Simulation summary

Compound	Space group	System	Theory	Remark	Maximum zone-center phonon frequency (no LO-TO splitting) [cm^-1]	experimental value
ordered In₀.₈Al₀.₂P	I-4m2	-	GFN1-xTB (tight binding)	without LO-TO splitting	366	-
MoZn₂Al	P4/mmm	-	r²SCAN	without LO-TO splitting	341	-
zircon-type lutetium orthovanadate	-	biaxially strained by +2.4% in the (001) plane, cell otherwise fixed	SevenNet-0+D3(BJ) (machine-learned potential)	without LO-TO splitting	853	unstrained LuVO4 (I41/amd): highest zone-centre phonon = 900 cm⁻¹ (single crystal, polarized micro-Raman spectroscopy)
rutile TiO2	P42/mnm	-	GGA-PBEsol	without LO-TO splitting	794	highest zone-centre phonon = 826 cm⁻¹ (rutile, single crystal, B2g mode)
BaSrPt2Ge6	Amm2	-	PET-MAD-S 1.6 (machine-learned potential)	without LO-TO splitting	216	-
Rb3K3OS2	Fmm2	-	r²SCAN	without LO-TO splitting	367	-
RuPSe	P2₁/c	biaxial ε_∥ = +0.75%, (001) plane	PET-OMat-S (machine-learned potential)	without LO-TO splitting	366	-
ordered In₀.₅Al₀.₅P₀.₂₅As₀.₇₅	R3m	-	SevenNet-0 (machine-learned potential)	without LO-TO splitting	308	-
ordered Mg₀.₅Zn₀.₅S	P3m1	-	r²SCAN	without LO-TO splitting	366	-
niobium gallium carbide MAX phase	P6₃/mmc	biaxial ε_∥ = +1.6%, (10-10) plane	r²SCAN	without LO-TO splitting	637	-
ordered Sr₀.₇₅Ca₀.₂₅Br₂	I4/mmm	+1.5% uniaxial strain parallel to [001]	r²SCAN	without LO-TO splitting	153	-
CaTaNbO6	Cm	-	GGA-PBEsol	without LO-TO splitting	847	-
AgInGa₄S₄Se₄	P-42m	shear strain of +2.25% between the [110] and [001] directions	HSE	without LO-TO splitting	356	-
InPbTe	R-3m	-	r2SCAN+rVV10	without LO-TO splitting	171	-
BeCdSSe	R3m	-	GGA-PBEsol	without LO-TO splitting	519	-
Sr2Cu2ZrSe5	C2/m	-	GGA-PBEsol	without LO-TO splitting	219	-
Hf2ZrN	Immm	-	GGA-PBEsol	without LO-TO splitting	571	-
Ca2RhNiZn	Imm2	at 3 GPa	PET-OMat-S (machine-learned potential)	without LO-TO splitting	227	-
ordered Hf₀.₅Zr₀.₅O₂	P-4m2	shear strain of +1.5% between the [001] and [110] directions	r²SCAN	without LO-TO splitting	667	-
L10 MnNi	-	-	HSE	without LO-TO splitting	256	-
YAuOSe	P4/nmm	-	GGA-PBEsol	without LO-TO splitting	502	-
La₆LuScO₂	Fm-3m	biaxial ε_∥ = +0.5%, (001) plane	MACE-MPA-0 (machine-learned potential)	without LO-TO splitting	277	-
ordered GaP₀.₈As₀.₂	I-4m2	-	GFN1-xTB (tight binding)	without LO-TO splitting	341	-
IrPdCuGa	F-43m	pressure: 10 GPa	optB88-vdW	without LO-TO splitting	229	-